SnGeAs4Se8, 2D sheet by PBE+D3(BJ) => mean distance to the nearest neighbour 2.621 Å, height between the outermost atoms 10.22 Å, lattice constant a 3.819 Å, lattice constant b 6.627 Å, mean distance from the As site to its 6 nearest neighbours 2.721 Å
HgZnS2 in P3m1 by PET-OMAD-S+D3(BJ) (machine-learned potential) (remark: without LO-TO splitting) => highest zone-center phonon 346 cm⁻¹
h-boron nitride, [11-20], [1-100] shear strain component = +2.25% by DFT (PBE) => electron effective mass 0.52 electron masses
Ag2Ni3SbO8 in R-3m, rhombohedral, at a pressure of 8 GPa by DFT (PBEsol) => volume 11 Å³ per atom
Ga6AlP7 in R3m, rhombohedral, +1% [11-20] uniaxial strain by DFT (PBE) => lattice constant a 3.894 Å, lattice constant c 66.62 Å, density 3.746 g/cm³, mean distance to the nearest neighbour 2.383 Å, shortest distance from Al to its first shell of neighbours 2.381 Å, longest distance from Al to its first shell of neighbours 2.388 Å
Mg2CdZn3O6 in P3m1, trigonal, ε_biax = +1% in the (11-20) plane by DFT (PBE) => hole mass (harmonic mean over directions) 1.162 m_e, energy relative to the unstrained cell 1.653 meV/atom, mean in-plane stress, positive in tension 2.705 GPa
body-centered cubic titanium by AM05 (remark: doubtful: the cell is unstable against strain in DFT) => elastic constant C11 103.0 GPa, elastic constant C12 119.7 GPa, elastic constant C44 43.37 GPa
orthorhombic CsPbBr3 in Pnma, -1% uniaxial strain along [100] by r²SCAN+rVV10 => hole mass (harmonic mean over directions) 1.532 m_e; vs measured: unstrained CsPbBr3 (Pnma): hole mass = 0.26 m_e (angle-resolved photoelectron spectroscopy)